C8H8Cl2O6 (P21/c): theory against experiment

Volume: calculated: r2SCAN+rVV10 10.27 Å³/atom | measured: 11.04 Å³/atom (150 K, diffraction)